GeSiO4 (Pmn21) / GLLB-SC / electron effective mass m* 0.43 mₑ
trigonal Zn6S2Se3Te (P3m1) / PBE+D3(BJ)+U / electron effective mass m* 0.14 mₑ
titanium dioxide(B) (C2/m), biaxially strained by +1.5% in the (001) plane / GFN1-xTB (tight binding) (remark: doubtful) / electron effective mass m* 2.65 mₑ [experiment: unstrained TiO2 (anatase, I41/amd): electron mass 1 m_e (single crystal)]
orthorhombic Ga3P2As (Imm2), -2.4% [001] uniaxial strain / r²SCAN / electron effective mass m* 0.31 mₑ
tetragonal SrCaHf2O6 (I-42m) / r²SCAN / electron effective mass m* 0.82 mₑ
monoclinic zirconium titanate (Pc) / SCAN (remark: doubtful) / electron effective mass m* 1.84 mₑ
monoclinic Mo4SSe6Te (Pm) / GFN1-xTB (tight binding) (remark: doubtful: it relaxed to a cell whose proportions differ from the given one's by over 8%) / electron effective mass m* 0.99 mₑ
trigonal B2NP (P3m1) / r²SCAN / electron effective mass m* 0.41 mₑ
HfZr3O8 (P-4m2), +1.6% biaxial strain in the (001) plane, other dimensions held / rev-vdW-DF2 / electron effective mass m* 0.85 mₑ
hexagonal rubidium selenide (P6_3/mmc), P = 0.5 GPa / WC / electron effective mass m* 0.23 mₑ
21R-silicon carbide, biaxially strained by +0.5% in the (11-20) plane / LDA / electron effective mass m* 0.51 mₑ [experiment: unstrained SiC (α, P63mc): electron mass 0.6 m_e (averaged effective mass)]
W2MoO9 (Cmmm) / PBE (remark: doubtful: the gap is so narrow that the bands may be inverted) / electron effective mass m* 0.23 mₑ
2H-tungsten diselenide / r²SCAN / electron effective mass m* 0.45 mₑ
PbMgFeH6 (F-43m), at 8 GPa / PBEsol / electron effective mass m* 0.69 mₑ
trigonal InGaP2 (P3m1) / r2SCAN+D3(BJ) / electron effective mass m* 0.19 mₑ [experiment: InGaP2 (alloy, F-43m): electron mass 0.092 m_e (film, optically detected cyclotron resonance)]
tetragonal GaBN2 (P-4m2) / AM05 / electron effective mass m* 0.45 mₑ
rhombohedral Al5PAs4 (R3m), in the unit cell of Ga5PAs4 / r²SCAN / electron effective mass m* 0.32 mₑ
orthorhombic HfZr2SnO8 (Amm2) / LDA / electron effective mass m* 0.54 mₑ
monoclinic CdAl2Se2Te2 (C2), biaxially strained by -3% in the (001) plane / PW91 / electron effective mass m* 0.21 mₑ
SrAl2TiO6 (P4/mmm) / LDA / electron effective mass m* 0.83 mₑ
trigonal SnSi5C6 (P3m1), biaxially strained by -1.2% in the (0001) plane / PBE / electron effective mass m* 0.49 mₑ
tetragonal BeZnSnGeP4 (I-4), strained +0.75% in shear between [001] and [110] / PBEsol / electron effective mass m* 0.45 mₑ
cubic perovskite lanthanum aluminate, biaxially strained by -1% in the (111) plane / PBEsol / electron effective mass m* 0.53 mₑ
Cd8S7Se (P3m1) / PBE+D3 / electron effective mass m* 0.12 mₑ